First-principles data

NaLaOSe in R3m, (11-20) surface, 12.0 Å film by GGA-PBE → average nearest-neighbor distance ⟨d_NN⟩ 2.460 Å, slab thickness d between the centres of the outermost atoms 11.39 Å, shortest interatomic distance 2.156 Å
Sb2SSeTe in R3m, #160 by PBE+D3 (remark: doubtful: it includes the strain energy of another functional's geometry) → E_form -0.2 eV/atom
alpha-PbO2-type germania in Pbcn, #60 by HSE06@PBE → calculated widest gap in the density of states around E_F 3.767 eV, calculated HOMO-LUMO energy gap ΔE_HL 3.767 eV; vs measured: GeO2 (rutile, P42/mnm): band gap = 4.68 eV (10 K, optical absorption)
CoCuSn2 in P-3m1 by MACE-MPA-0 (machine-learned potential) → bulk elastic modulus 95 GPa
half-Heusler CdLiAs(110), film 8.9 angstroms in thickness by HSE → EA 3.4 eV
fcc cobalt(111), film 16.2 angstroms in thickness by GGA-PBE → mean density of states in a window of roughly ±0.2 eV centred on E_F 1.063 states/eV per atom, spin polarization near E_F -71.65 %, maximum site-projected spin moment 1.733 Bohr magnetons
Ru2CoNi3Al6 intermetallic in Cmmm, #65, (010) slab, film 18.7 angstroms in thickness by GGA-PBE → surface energy 1.8 J/m^2
LiScO2 in P41212, (001) surface, 6.6 Å film by rigid-ion Morse (force field) → surface energy 1.3 J/m^2